DFT results

At the r2SCAN+SOC level, AgIn (space group P6/mmm, #191) shows a density of states within about 0.4 eV of the Fermi level of 0.343 states/eV per atom. According to DFT-HSE06, Zn substituting for Mg in AlB2-type MgB2 (space group P6/mmm) (1 in 24) has a density of states within about 0.4 eV of the Fermi level of 0.171 states/eV per atom. According to rVV10, Cl substituting for Br (next to 3 Mn) in MnFeBr4 (space group R-3m) (1 in 16) (remark: doubtful) has a density of states within about 0.4 eV of the Fermi level of 0.443 states/eV per atom. Measurements on FeAl (Pm-3m) find an ordered moment of 0 μB (for Fe). According to r2SCAN+rVV10, B2 iron monoaluminide has a density of states within about 0.4 eV of the Fermi level of 1.030 states/eV per atom, a spin polarisation near the Fermi level of -78.85 % and a largest spin moment on one atom of 0.863 μB. At the HSEsol level, a gold-for-palladium substitution (Au_Pd) (site 2 of 2) in D022 TaPd3 (space group I4/mmm, #139) (1 in 27) shows a density of states within about 0.4 eV of the Fermi level of 0.269 states/eV per atom. According to DFT-HSE06, Mg substituting for Ca (13-fold site) in Ca4In2O (space group I41/amd) (1 in 16) has a density of states within about 0.4 eV of the Fermi level of 0.224 states/eV per atom. According to rVV10, Sn substituting for Mg (next to 2 Au, 4 Mg and 6 Pt) in Mg6Pt5Au (space group P2/m) (1 in 12) has a density of states within about 0.4 eV of the Fermi level of 0.280 states/eV per atom. According to MGGAC, Sn substituting for Bi in U3Bi4 (space group I-43d) (12.5% Sn) has a density of states within about 0.4 eV of the Fermi level of 0.733 states/eV per atom, a spin polarisation near the Fermi level of 21.30 %, a net spin moment of the cell of 15.69 μB and a largest spin moment on one atom of 2.622 μB. According to DFT-r2SCAN, a nickel-for-cobalt substitution (Ni_Co) (site 1 of 2) in C14 Laves phase NbCo2 (1 in 24) has a density of states within about 0.4 eV of the Fermi level of 1.117 states/eV per atom, a spin polarisation near the Fermi level of -18.76 %, a net spin moment of the cell of 44.87 μB and a largest spin moment on one atom of 1.833 μB. At the DFT-r2SCAN level, a zirconium-for-lanthanum substitution (Zr_La) in double perovskite NaLaFeWO6 (1 in 4) shows a density of states within about 0.4 eV of the Fermi level of 0.165 states/eV per atom, a spin polarisation near the Fermi level of -96.17 %, a net spin moment of the cell of 15 μB and a largest spin moment on one atom of 3.531 μB. At the DFT-PBEsol level, a rhodium-for-germanium substitution (Rh_Ge) in L12 Ni3Ge (1 in 8) shows a density of states within about 0.4 eV of the Fermi level of 0.992 states/eV per atom. At the vdW-DF2 level, Co2Pd3Ni (space group Cm, #8) shows a density of states within about 0.4 eV of the Fermi level of 1.260 states/eV per atom, a spin polarisation near the Fermi level of -63.63 % and a largest spin moment on one atom of 1.843 μB. At the r2SCAN+rVV10 level, TiSnPt2Se8 (space group P-1) shows a density of states within about 0.4 eV of the Fermi level of 0.224 states/eV per atom. At the HSE03 level, a neutral titanium antisite on the zirconium site (Ti_Zr) in a sheet of Zr2TiTe6 (27-atom cell) (remark: doubtful) shows a density of states within about 0.4 eV of the Fermi level of 0.232 states/eV per atom. At the DFT-r2SCAN level, a silver-for-nickel substitution (Ag_Ni) (site 4 of 5) in CoPd2Ni5 (space group R3m, #160) (20% Ag) shows a density of states within about 0.4 eV of the Fermi level of 0.959 states/eV per atom, a spin polarisation near the Fermi level of -67.67 %, a net spin moment of the cell of 5.313 μB and a largest spin moment on one atom of 2.040 μB. According to r2SCAN+SOC, Hf substituting for Ti in ScTi2Al4 (space group I4/mmm) (1 in 8) has a density of states within about 0.4 eV of the Fermi level of 0.809 states/eV per atom. At the HLE17 level, RhAuCu4 (space group F-43m) shows a density of states within about 0.4 eV of the Fermi level of 0.353 states/eV per atom. According to rSCAN, Ta2Pd9Au (space group P4/mmm, #123) has a density of states within about 0.4 eV of the Fermi level of 0.278 states/eV per atom. At the r2SCAN+D3(BJ) level, SrZn5 (space group P6/mmm, #191) shows a density of states within about 0.4 eV of the Fermi level of 0.355 states/eV per atom. At the BEEF-vdW level, Au2Cu3 (space group R-3m, #166) shows a density of states within about 0.4 eV of the Fermi level of 0.282 states/eV per atom. According to HSEsol, ordered ZrSe0.75S0.25 (space group I4mm, #107) has a density of states within about 0.4 eV of the Fermi level of 0.415 states/eV per atom. At the r2SCAN+D3(BJ)-ATM level, a silver-for-magnesium substitution (Ag_Mg) in CaMgGa2 (space group P4/mmm, #123) (1 in 8) shows a density of states within about 0.4 eV of the Fermi level of 0.294 states/eV per atom. At the DFT-PBEsol level, SrPd (space group C2/m, #12) shows a density of states within about 0.4 eV of the Fermi level of 0.661 states/eV per atom. According to HISS, Zr6SiSb2 (space group P31m, #157) has a density of states within about 0.4 eV of the Fermi level of 0.348 states/eV per atom.